GGA-PBEsol predicts that CaAs [P-62m, hexagonal] (+1% uniaxial strain along [0001]) has an average volume per atom of 25.7 Å³/atom. As measured, unstrained CaAs (P-62m) has a volume of 26.39 Å³/atom (diffraction).